When Mg2PN3 (Cmc21) is measured, the band gap is 5.3 eV (powder, N K-edge X-ray emission and absorption spectroscopy). Calculations on wurtzite-derived Mg2PN3 with hybrid DFT (HSE06) yield a computed energy band gap of 5.11 eV.
Calculations on MoAl31Bi16Sb16 [C2] with hybrid DFT (HSE06) yield a computed energy band gap of 0.55 eV.
With hybrid DFT (HSE06), we obtain for Sr6BiFe(BO3)6 [R-3] a computed energy band gap of 3.28 eV.
With DFT (r2SCAN), we obtain for Li2Si3O7 [Pbcm] a computed energy band gap of 6.01 eV.
Calculations on Ag2MgSiS4 [I-42m] with HSE06+D3 yield a computed energy band gap of 2.77 eV.
Calculations on Y4MgGa12 [Im-3m] with r²SCAN+rVV10 yield a computed energy band gap of 0.00 eV.
Calculations on BaCo2Si2 [I4/mmm] with DFT (r2SCAN) yield a computed energy band gap of 0.00 eV.
With DFT (r2SCAN), we obtain for Ba2InSbO6 [P-3m1] (no spin) a computed energy band gap of 2.60 eV.
Calculations on AgSn7Ge16O48 [C2] with hybrid DFT (HSE06) yield a computed energy band gap of 1.78 eV.
With hybrid DFT (HSE06), we obtain for Ba3Dy4O9 [R32] (remark: 4f levels left out) a computed energy band gap of 4.72 eV.
With DFT (r2SCAN), we obtain for Pb4SnTeS4 [R3m] a computed energy band gap of 0.53 eV.
With hybrid DFT (HSE06), we obtain for AgCuZnSiTe4 [I-4] a computed energy band gap of 1.64 eV.
Calculations on Ba3Lu2O6 [I4/mmm] with DD-RSH-CAM with spin-orbit coupling yield a computed energy band gap of 5.16 eV.
Calculations on Rb2FeO4 [Pnma] with hybrid DFT (HSE06) yield a computed energy band gap of 3.59 eV.
With r²SCAN+rVV10, we obtain for Cs8NiAu8I15Br8 [P1] a computed energy band gap of 0.00 eV.
Calculations on BaGaAlTe4 [P4/nbm] with hybrid DFT (HSE06) yield a computed energy band gap of 1.67 eV.
With hybrid DFT (HSE06), we obtain for C2N2 [Pbca] a computed energy band gap of 5.92 eV.
With HSEsol, we obtain for CaMg8Hg15Cd8S32 [I-4] a computed energy band gap of 1.75 eV.
With GW (G0W0@r²SCAN), we obtain for Ca3Al2O6 [R-3m] a computed energy band gap of 5.78 eV.
Calculations on Cs4MgCl6 [R-3c] with hybrid DFT (HSE06) yield a computed energy band gap of 6.06 eV.
With hybrid DFT (HSE06), we obtain for HAsO3 [P21/c] a computed energy band gap of 5.99 eV.
Calculations on ilmenite-type MnGeO3 with hybrid DFT (HSE06) yield a computed energy band gap of 3.55 eV.
Calculations on Ag4SiO4 [P42/n] with an optimally tuned hybrid with spin-orbit coupling yield a computed energy band gap of 2.53 eV.
With hybrid DFT (HSE06), we obtain for Ca7Hf12SnO32 [Cm] a computed energy band gap of 3.96 eV.
Calculations on Sc2NiAs [Amm2] with r²SCAN+rVV10 yield a computed energy band gap of 0.00 eV.
Calculations on LiIr4Al3 [I4/mmm] with DFT (r2SCAN) yield a computed energy band gap of 0.00 eV.
With r²SCANh, we obtain for Ag16Cd8Si7CS32 [Cm] a computed energy band gap of 2.07 eV.
Measurements on Ga2Te3 (F-43m) find a band gap of 1.1 eV (298 K). With hybrid DFT (HSE06), we obtain for Ga2Te3 [Cc] a computed energy band gap of 1.41 eV.
Calculations on Mg3Ga3N5 [P-1] with G0W0 with spin-orbit coupling yield a computed energy band gap of 2.97 eV.
Calculations on Cu2SiTeS2 [Cmc21] with hybrid DFT (HSE06) yield a computed energy band gap of 1.76 eV.
Calculations on Li2HfWO6 [R3] with hybrid DFT (HSE06) yield a computed energy band gap of 4.74 eV.
With hybrid DFT (HSE06), we obtain for La4RhSi5O18 [P1] a computed energy band gap of 2.51 eV.